DFT results

crystal & symmetry & system & method & remark & result & lab value \\
\hline
TiO2 & P6222 & (11-20) surface, 6.7 Å film & DFT (PBEsol) & - & ionization potential 6.88 eV & TiO2 (phase not stated): ionisation energy 7.3 eV \\
orthorhombic LaTiGe$_2$(0 0 1) surface & Cmcm, No. 63 & t$_{film}$ = 6.2 Å & DFT-LDA & - & average DOS within approximately ±0.2 eV of the Fermi level 1.250 states/eV per atom & - \\
InGa5PAs5 & Cm & neutral Ga vacancy (site 3 of 5), 36-atom cell & DFT (PBE) & - & avg. 1NN radial relaxation around the defect (+ outward, − inward) -0.127 Å; maximum host-atom displacement 0.257 Å & - \\
SnSeS & Imma & (110) surface, 8.0 Å film & DFT (PBEsol) & - & EA 5.14 eV & - \\
trigonal ZrMoS$_3$Te & P3m1, No. 156 & neutral Mo-on-Zr antisite defect (MoZr) (site 2 of 2), 36 atoms per supercell & PBE+D3(BJ) & - & average DOS within approximately ±0.4 eV of the Fermi level 0.298 states/eV per atom & - \\
orthorhombic ordered Ga$_{0.2}$Al$_{0.8}$Sb & Imm2, No. 44 & - & r2SCAN meta-GGA & - & enthalpy of formation -0.25 eV/atom & - \\
orthorhombic Ni$_2$InBi & Pmn2$_1$, No. 31 & - & SevenNet-l3i5 (machine-learned potential) & - & enthalpy of formation -0.02 eV/atom & - \\
CdTiBr$_6$ & - & atomically thin sheet & AM05 & - & calculated band-gap energy 1.46 eV & - \\
rhombohedral Au$_4$Cu(10$\bar{1}$1) surface & R$\bar{3}$m, No. 166 & t$_{film}$ = 7.6 Å & DFT (PBEsol) & - & calculated band-gap energy 0.00 eV & - \\
hexagonal VSSe & P6$_3$mc, No. 186 & atomically thin sheet, 2 layers thick & PW91 & doubtful & work function Φ 5.53 eV & - \\
trigonal magnesium plumbide(10$\bar{1}$0) surface & P$\bar{3}$m1, No. 164 & t$_{film}$ = 11.7 Å & r2SCAN meta-GGA & - & work function Φ 3.62 eV & - \\
monoclinic ordered Ge$_{0.625}$Si$_{0.375}$ & Cm, No. 8 & neutral Ge monovacancy (VGe) (site 1 of 5), 32-atom host supercell, Si-rich regime & DFT (PBEsol) & doubtful & defect formation energy 2.53 eV & - \\
tetragonal SrBiS$_2$F & P4/nmm, No. 129 & atomically thin sheet, 1 monolayer & r²SCAN+D3(BJ) & - & calculated lowest direct bandgap 1.127 eV & SrBiS2F (P4/nmm): optical gap 1.07 eV (at an unstated temperature, by optical absorption, on a powder) \\
orthorhombic ordered SnS$_{0.5}$Se$_{0.5}$ & Pmn2$_1$, No. 31 & - & rVV10 & - & unit cell dimension a 4.156 Å; unit-cell edge length b 11.70 Å; cell length c 4.521 Å & - \\
rhombohedral Sb$_2$Se$_2$Te & R3m, No. 160 & atomically thin sheet, 1 monolayer & PBE0@PBE & - & calculated band-gap energy 1.61 eV & - \\
CsBiF6 & R-3 & (11-20) surface, 8.2 Å film & HSE06@PBE & - & EA 6.31 eV & - \\
wurtzite ZnS & P63mc & (10-10) surface, 6.6 Å film & DFT (PBEsol) & - & ionization potential 5.97 eV & ZnS (phase not stated): ionisation energy 7.5 eV \\
monoclinic ordered Ga$_{0.5}$Al$_{0.5}$N & Cm, No. 8 & Cd replacing Al (CdAl) (site 2 of 3), substitution level 1/9 & DFT (PBEsol) & - & total magnetic moment per cell 0.914 μ_B; max. atomic spin moment m$_s$ 0.132 μ_B & - \\
C15 ZrV2 & Fd-3m & W substituting for Zr, 1 in 8 & r2SCAN meta-GGA & - & unit cell dimension a 7.292 Å; avg. dopant–NN distance (16 neighbors) 2.987 Å; per-atom volume change ΔV/V$_0$ -1.766 % & - \\
trigonal YScAlN$_3$ & P3m1, No. 156 & - & PET-MAD-S 1.6 (machine-learned potential) & - & elastic modulus C$_{44}$ 129.3 GPa & - \\
orthorhombic Ni$_3$GeSi$_2$(0 0 1) surface & Pmmn, No. 59 & t$_{film}$ = 14.3 Å & DFT (PBE) & - & average DOS within approximately ±0.2 eV of the Fermi level 0.241 states/eV per atom & - \\
α-quartz germania(0001) surface & P3$_2$21, No. 154 & t$_{film}$ = 19.0 Å & PBE+rVV10L & doubtful: it includes the strain energy of another functional's geometry & surface formation energy 0.86 J m-2 & - \\
monoclinic ordered W$_{0.5}$Mo$_{0.5}$Se$_2$ & Cm, No. 8 & atomically thin sheet, 1 monolayer & rev-vdW-DF2 & - & ionization potential 5.43 eV & - \\
willemite-II silicon nitride & - & Ce replacing Si (CeSi), substitution level 1/24 & r²SCAN+D3(BJ) & - & substitution energy 1.93 eV & - \\